Calculated properties

When RuNi (space group P4/mmm) is calculated with PET-OMat-S (machine-learned potential), the lowest optical phonon at the zone centre (negative if imaginary) is 180.7 cm⁻¹.

We ran Tersoff (force field) on SiGe (space group P3m1) (+0.75% uniaxial strain parallel to [0001]) and found that its lowest optical phonon at the zone centre (negative if imaginary) is 56.25 cm⁻¹.

When LiSbO$_{3}$ (space group R$\bar{3}$) is calculated with GGA-PBEsol, the lowest optical phonon at the zone centre (negative if imaginary) is 137.9 cm⁻¹, the mean electronic relative permittivity is 3.656, the long-wavelength refractive index (mean over directions) is 1.912 and the birefringence (extraordinary less ordinary index) is -0.213.

When CaPbHf2O6 (space group Pmm2) is calculated with SevenNet-l3i5 (machine-learned potential), the lowest optical phonon at the zone centre (negative if imaginary) is 33.31 cm⁻¹.

We ran MACE-MPA-0 (machine-learned potential) on GaInPSb (space group R3m) ((0001) in-plane biaxial strain of +1.5%, no out-of-plane cell relaxation) and found that its lowest optical phonon at the zone centre (negative if imaginary) is 49.07 cm⁻¹.

When a two-dimensional structure of SnSe$_{2}$ is calculated with GGA-PBEsol, the lowest optical phonon at the zone centre (negative if imaginary) is 109.1 cm⁻¹.

We ran GFN1-xTB (tight binding) on Ti (space group P6/mmm) (at 2 GPa) and found that its lowest optical phonon at the zone centre (negative if imaginary) is -56.79 cm⁻¹.

We ran PET-OMat-S (machine-learned potential) on Fe$_{2}$ScKO$_{4}$ (space group P4/mmm) and found that its lowest optical phonon at the zone centre (negative if imaginary) is -145.5 cm⁻¹.

When Sr6GeN2S (space group P4/mmm) is calculated with GGA-PBEsol, the lowest optical phonon at the zone centre (negative if imaginary) is -76.67 cm⁻¹.

We ran PET-OMat-S (machine-learned potential) on In$_{2}$PAs (space group P$\bar{4}$m2) and found that its lowest optical phonon at the zone centre (negative if imaginary) is 59.17 cm⁻¹.

We ran GGA-PBEsol on BaSnHf2O6 (space group P4/mmm) and found that its lowest optical phonon at the zone centre (negative if imaginary) is -131.6 cm⁻¹, its mean electronic relative permittivity is 5.817, its long-wavelength refractive index (mean over directions) is 2.412 and its birefringence (extraordinary less ordinary index) is -0.046.

When antifluorite Li$_{2}$O is calculated with GGA-PBEsol, the lowest optical phonon at the zone centre (negative if imaginary) is 450.5 cm⁻¹, the mean electronic relative permittivity is 2.956, the long-wavelength refractive index (mean over directions) is 1.719 and the birefringence (extraordinary less ordinary index) is 0.000. Experiment gives it an electronic permittivity of 2.68 (infrared reflectivity) and a refractive index of 1.644 (antifluorite (C1), at 589 nm).

When NaYAsBr (space group R3m) (-2% biaxial strain in the (0001) plane) is calculated with DFT-LDA, the lowest optical phonon at the zone centre (negative if imaginary) is 78.08 cm⁻¹ and the mean electronic relative permittivity is 6.971.

When ZnCdMg$_{2}$O$_{4}$ (space group P4/mmm) (+3% (001) biaxial strain) is calculated with SevenNet-l3i5 (machine-learned potential), the lowest optical phonon at the zone centre (negative if imaginary) is -63.83 cm⁻¹.

When SnNiCuAg (space group Pmm2) is calculated with PET-OMat-S (machine-learned potential), the lowest optical phonon at the zone centre (negative if imaginary) is 49.33 cm⁻¹.

We ran PBE+D3(BJ) on MoWS$_{3}$Se (space group P3m1) (at 1 GPa) and found that its lowest optical phonon at the zone centre (negative if imaginary) is 34.20 cm⁻¹, its mean electronic relative permittivity is 12.91 and its long-wavelength refractive index (mean over directions) is 3.593.

When AlGaP$_{2}$ (space group P3m1) is calculated with PET-OMat-S (machine-learned potential), the lowest optical phonon at the zone centre (negative if imaginary) is 87.54 cm⁻¹.

We ran PET-MAD-S 1.6 (machine-learned potential) on Al$_{3}$Ga$_{2}$InSb$_{6}$ (space group P31m) and found that its lowest optical phonon at the zone centre (negative if imaginary) is 45.14 cm⁻¹.

We ran MACE-MPA-0 (machine-learned potential) on NaLiLa2Sn4O12 (space group Pm) and found that its lowest optical phonon at the zone centre (negative if imaginary) is 95.74 cm⁻¹.

When GaCu$_{2}$ScO$_{4}$ (space group P$\bar{3}$m1) is calculated with GGA-PBE, the lowest optical phonon at the zone centre (negative if imaginary) is 52.38 cm⁻¹.

We ran MACE-MPA-0 (machine-learned potential) on WHfO$_{4}$ (space group C2/m) (remark: doubtful: it relaxed to a cell whose proportions differ from the given one's by over 8%) and found that its lowest optical phonon at the zone centre (negative if imaginary) is 56.88 cm⁻¹.

When Ni6MoSi6 (space group P6/mmm) (+2.4% biaxial strain in the (0001) plane) is calculated with MACE-MPA-0 (machine-learned potential), the lowest optical phonon at the zone centre (negative if imaginary) is -67.26 cm⁻¹.

We ran MACE-MPA-0 (machine-learned potential) on Al$_{4}$As$_{3}$P (space group P$\bar{4}$3m) and found that its lowest optical phonon at the zone centre (negative if imaginary) is 104.7 cm⁻¹.

When SnNb$_{3}$Ti$_{3}$Sb (space group R3) is calculated with PET-OMat-S (machine-learned potential), the lowest optical phonon at the zone centre (negative if imaginary) is 86.08 cm⁻¹.

When ZnO (-2% uniaxial strain parallel to [0001]) is calculated with GGA-PBE, the lowest optical phonon at the zone centre (negative if imaginary) is 90.08 cm⁻¹.

We ran PET-OMat-S (machine-learned potential) on Ru$_{2}$GeSi (space group P2$_{1}$) (+0.5% (001) biaxial strain) and found that its lowest optical phonon at the zone centre (negative if imaginary) is 122.0 cm⁻¹.

We ran PET-MAD-S 1.6 (machine-learned potential) on Zr$_{4}$Ge$_{3}$Sn (space group P3m1) and found that its lowest optical phonon at the zone centre (negative if imaginary) is 43.56 cm⁻¹.

When open-framework Si (Si24) (space group Cmcm) (-2.25% (001) biaxial strain) is calculated with GGA-PBE, the lowest optical phonon at the zone centre (negative if imaginary) is 56.41 cm⁻¹.

We ran PET-MAD-S 1.6+D3(BJ) (machine-learned potential) on Ga$_{2}$TeSe (space group P$\bar{6}$m2) (at 4 GPa) and found that its lowest optical phonon at the zone centre (negative if imaginary) is 32.12 cm⁻¹.

We ran EAM (force field) on PtW$_{2}$ (space group Fm$\bar{3}$m) and found that its lowest optical phonon at the zone centre (negative if imaginary) is 144.3 cm⁻¹.

When a two-dimensional structure of Mo$_{3}$S$_{4}$Se$_{2}$ (in-plane ε$_{xx}$ = ε$_{yy}$ = -1%) is calculated with SevenNet-0 (machine-learned potential), the lowest optical phonon at the zone centre (negative if imaginary) is 73.60 cm⁻¹.

We ran DFT-LDA on wurtzite ZnSe (space group P63mc) and found that its lowest optical phonon at the zone centre (negative if imaginary) is 55.11 cm⁻¹ and its mean electronic relative permittivity is 7.311. Experiment gives ZnSe (F-43m) an electronic permittivity of 5.7.